| formula | space group | system | method | remark | result | expt. |
|---|---|---|---|---|---|---|
| SrCaGe2O6 | P4/mmm | 1 + 1 superlattice | PBEsol | - | E_form -2.3 eV/atom | - |
| NbMoB4 | P6/mmm | 2 + 2 superlattice | HSE06 | - | calculated band gap 0.0 eV | - |
| monoclinic NbW₅ | No. 12 | - | PBEsol | - | calculated band gap 0.0 eV | - |
| CaCdSi2O6 | P4/mmm | 2 + 2 superlattice | HSE06 | - | mean atomic volume 9 Å³/atom | - |
| Zr2InAl | Cmmm | - | r²SCAN+rVV10 | - | 589 nm reflectivity 46.81 %; refractive index n (λ = 589 nm) 3.031; optical extinction coefficient at a wavelength of 589 nm 2.558; refractive index n (λ = 193 nm) 1.712; optical extinction coefficient at a wavelength of 193 nm 2.551 | - |
| orthorhombic TiPdAu | No. 67 | 2/2 SL | SevenNet-0 (machine-learned potential) | - | E_form -0.6 eV/atom | - |
| 1T-PtSe2 | P-3m1 | - | r²SCAN+D3(BJ) | - | N(E) within ~0.4 eV of EF 0.214 states/eV per atom; GH 30.85 GPa; Hill-averaged Young's modulus 75.50 GPa; single-crystal elastic constant C11 183.0 GPa; single-crystal elastic constant C12 58.13 GPa; single-crystal elastic constant C13 29.89 GPa | - |
| Rh2AlGa | R-3m | 2 + 2 superlattice | r2SCAN | - | D_calc 9.394 g/cm^3; nearest-neighbor distance averaged over all atoms 2.571 Å; lattice parameter along the a axis 4.227 Å; unit-cell parameter c 20.73 Å; average distance d_avg from Al to the 8 nearest atoms 2.587 Å; average distance d_avg from Ga to the 8 nearest atoms 2.592 Å | - |
| orthorhombic Gd₂B₃C₂ | No. 65 | - | PBEsol | - | magnetic moment 2.0 Bohr magnetons per atom | - |
| rhombohedral Lu₂SbBi | No. 166 | - | AM05 | doubtful: it includes the strain energy of another functional's geometry | E_form -0.8 eV/atom | - |
| orthorhombic SrCaMgPAs | No. 36 | - | PBEsol | - | E_form -1.1 eV/atom | - |
| ZrIr2Si | Cmcm | - | r2SCAN | - | calculated band gap 0.0 eV | - |
| rhombohedral K₂TaNbO₆ | No. 160 | 2/2 SL | HSE06 | - | D_calc 5.807 g/cm^3; nearest-neighbor distance averaged over all atoms 2.076 Å; lattice parameter along the a axis 5.653 Å; unit-cell parameter c 27.77 Å; average distance d_avg from Nb to the 6 nearest atoms 2.004 Å; average distance d_avg from Ta to the 6 nearest atoms 2.005 Å | - |
| rhombohedral RbCN | No. 160 | - | HSE06 | - | optical absorption threshold at 10 per micron 7.629 eV; 589 nm reflectivity 4.560 %; refractive index n (λ = 589 nm) 1.543; optical extinction coefficient at a wavelength of 589 nm 0.000; refractive index n (λ = 193 nm) 1.748; optical extinction coefficient at a wavelength of 193 nm 0.000 | - |
| orthorhombic IrGeP | No. 31 | - | PET-OMAD-S (machine-learned potential) | - | compression modulus 175 GPa | - |
| anti-K2NiF4-type Ca₄As₂O | - | - | HSE06 | - | E_form -1.8 eV/atom | - |
| hexagonal Zr₃Sn | No. 194 | - | r²SCAN+rVV10 | doubtful: it includes the strain energy of another functional's geometry | E_form -0.4 eV/atom | - |
| monteponite (CdO) | - | - | r²SCAN+D3(BJ) | - | mean atomic volume 13 Å³/atom | volume = 12.95 Å³/atom (diffraction) |
| orthorhombic MoP₂ | No. 36 | - | r²SCAN+D3(BJ) | - | N(E) within ~0.4 eV of EF 0.163 states/eV per atom | - |
| monoclinic RuPS | No. 14 | - | mTASK | - | hole conductivity effective mass (directional harmonic mean) 0.650 m_e | - |
| Sc2C | P-3m1 | - | SOGGA | - | E_form -0.4 eV/atom | - |
| tetragonal Ba₄SbBiO | No. 107 | - | vdW-DF-cx | doubtful: it includes the strain energy of another functional's geometry | E_form -1.7 eV/atom | - |
| Zr4MnFeZn2 | P4/mmm | 1 + 1 superlattice | r2SCAN | - | 589 nm reflectivity 55.93 %; refractive index n (λ = 589 nm) 3.637; optical extinction coefficient at a wavelength of 589 nm 3.393; refractive index n (λ = 193 nm) 1.182; optical extinction coefficient at a wavelength of 193 nm 2.300 | - |
| tetragonal LaC₂ | - | - | PET-OMat-S (machine-learned potential) | - | mean atomic volume 17 Å³/atom | volume = 16.95 Å³/atom (diffraction) |